Computed values

Zr2SSe2Te [Pm, No. 6], +0.8% uniaxial deformation along [001] | rVV10 | near-Fermi-level density of states (DOS, window half-width ≈ 0.2 eV) 0.118 states/eV per atom | energy difference ΔE with respect to the unstrained lattice 0.486 meV per atom | σ (uniaxial, tension positive) 0.703 GPa
SrRuO3 [I4/mcm], -2% uniaxial strain along [001] | r2SCAN meta-GGA | near-Fermi-level density of states (DOS, window half-width ≈ 0.2 eV) 0.249 states/eV per atom | spin polarization near the Fermi level -94.26 % | largest local magnetic moment (spin contribution) 1.229 Bohr magnetons | energy difference ΔE with respect to the unstrained lattice 4.244 meV per atom | σ (uniaxial, tension positive) -5.899 GPa [experimental value: unstrained SrRuO3 (Pnma): ordered moment = 1.4 μB (for Ru, neutron powder diffraction)]
MnNi3Ga2 [P-3m1, No. 164], -1.5% biaxial strain parallel to (0001) | r²SCAN+rVV10 | near-Fermi-level density of states (DOS, window half-width ≈ 0.2 eV) 0.579 states/eV per atom | spin polarization near the Fermi level -28.44 % | largest local magnetic moment (spin contribution) 3.720 Bohr magnetons | energy difference ΔE with respect to the unstrained lattice 6.396 meV per atom | mean biaxial stress (tension positive) -5.895 GPa
TaGaP [P4/nmm, No. 129] | r²SCAN+SOC | near-Fermi-level density of states (DOS, window half-width ≈ 0.2 eV) 0.344 states/eV per atom
D019 MoIr3, (11-20)-plane biaxial strain: +2.4%, cell clamped out of plane | OFR2 | near-Fermi-level density of states (DOS, window half-width ≈ 0.2 eV) 0.651 states/eV per atom | energy difference ΔE with respect to the unstrained lattice 42.02 meV per atom | mean biaxial stress (tension positive) 18.81 GPa
SrCu2GeP [I4mm] | HSE06 hybrid DFT | near-Fermi-level density of states (DOS, window half-width ≈ 0.2 eV) 0.193 states/eV per atom
ordered Sn0.5Ge0.5P [I-42d, No. 122] | r²SCAN+SOC | near-Fermi-level density of states (DOS, window half-width ≈ 0.2 eV) 0.228 states/eV per atom
Mg3PtAu2 [P4/mmm, No. 123] | HSE06 hybrid DFT | near-Fermi-level density of states (DOS, window half-width ≈ 0.2 eV) 0.258 states/eV per atom